Computed values

Compound  Symmetry  System  Theory  Remark  Result  experiment
(110)-oriented orthorhombic As2GaIn surface  #26  film 3.6 angstroms in thickness  GW (G0W0 from r²SCAN)  -  calculated E_g^dir 3.063 eV  Ga0.5In0.5As (alloy, F-43m): band gap 0.72 eV (polycrystal, 300 K, direct, n = 5e16 to 2.5e18 cm-3, photoconductivity)
tetragonal Ag5Ca4Mg  #123  Sn substitutional on Mg, 1 out of 4  BEEF-vdW  -  density of electronic states g(E) within roughly 0.4 eV on either side of the Fermi level 0.551 states/eV per atom  -
VMnIr2  P4/mmm  Rh substituting for Ir, 1 in 16  PBEsol  doubtful  substitution energy E_sub 0.20 eV  -
(010)-oriented monoclinic HgSSeZn surface  #6  film 6.0 angstroms in thickness  LDA  -  electron affinity χ 4.55 eV  -
orthorhombic Mg2Pt5Sb  #55  neutral Sb vacancy, supercell size: 32 atoms, reference: pure elements  AM05  doubtful: it includes the strain energy of another functional's geometry  ΔE_f 2.23 eV  -
triclinic GeS2Se6Zr3  #1  -  LDA  doubtful: it includes the strain energy of another functional's geometry  formation enthalpy -1.13 eV atom⁻¹  -
(001)-oriented rock-salt SeY surface  #225  film 5.7 angstroms in thickness  r²SCAN  doubtful  work function φ 2.94 eV  -
monoclinic SSe3SnTa  #6  -  optPBE-vdW  -  formation enthalpy -0.63 eV atom⁻¹  -
orthorhombic AsK2Li4Sb  #25  -  LDA  -  average electron effective mass 0.25 m₀  -
γ-GaSe  #160  Sc substitutional on Ga (site 2 of 2), 1 out of 14  r²SCAN+D3(BJ)  -  lattice parameter a 3.791 Å; length of lattice vector c 23.96 Å; average distance from the dopant site to its 4 nearest neighbors 2.606 Å; ΔV/V (per-atom volumes) 1.290 %  -
Ba2TiNbO6  Fm-3m  Pb substituting for Ti, 1 in 4  vdW-DF3-opt1  doubtful: it includes the strain energy of another functional's geometry  substitution energy E_sub 7.08 eV  -
benitoite-type BaO9Si4  -  -  vdW-DF3-opt1  -  calculated largest eigenvalue gap in the neighborhood of the Fermi level 4.381 eV; calculated HOMO-LUMO energy gap ΔE_HL 4.381 eV  -
TiAl3  P63/mmc  neutral Ti-on-Al antisite, 48-atom cell, Ti-rich  PET-OMat-S (machine-learned potential)  -  ΔE_f -0.67 eV  -
MnP-type WP  Pnma  B substituting for P, 1 in 16  r²SCAN+D3(BJ)  -  substitution energy E_sub 1.13 eV  -
(110)-oriented cubic CaZn surface  #221  film 10.2 angstroms in thickness  r²SCAN  -  average nearest-neighbor distance ⟨d_NN⟩ 3.023 Å; geometric slab thickness excluding atomic radii 7.998 Å; shortest nearest-neighbor distance 3.004 Å  -
hexagonal Au9BiGa2  #191  Zn substitutional on Ga, 1 out of 6  HSE06  doubtful: it relaxed to a cell whose proportions differ from the given one's by over 8%  substitution energy E_sub -0.12 eV  -
tetragonal K3NiO2  #136  -  PBEsol  -  volume per atom 20.7 Å³ per atom  K3NiO2 (P41212): volume 21.34 Å³/atom (diffraction)
(110)-oriented tetragonal Ba4SrZn5 surface  #123  film 5.6 angstroms in thickness  HSE12s  -  calculated band gap 0.00 eV  -
monoclinic CoCu4Pt2  #12  -  r²SCAN  -  net spin moment 0.27 μB per atom  -
Cr2Rh3Zn  P4/mmm  (101) surface, 11.3 Å film  vdW-DF-C09  doubtful  density of electronic states g(E) within roughly 0.2 eV on either side of the Fermi level 1.068 states/eV per atom; spin polarization near E_F 42.23 %; largest on-site spin moment 2.504 μB  -
(11-20)-oriented hexagonal Co2Ir surface  #187  film 5.2 angstroms in thickness  HISS  not the ground state; doubtful: it includes the strain energy of another functional's geometry  surface formation energy 2.04 J m⁻²  -
triclinic AgK2LiS4Ti  #1  -  LDA  -  formation enthalpy -1.16 eV atom⁻¹  -
(110)-oriented elpasolite CrF6K2Na surface  -  film 5.8 angstroms in thickness  PBEsol+DMFT  -  calculated band gap 2.81 eV  -
monoclinic At2Br  #5  nanosheet, 2-layer slab  TASK  -  electron affinity χ 4.81 eV  -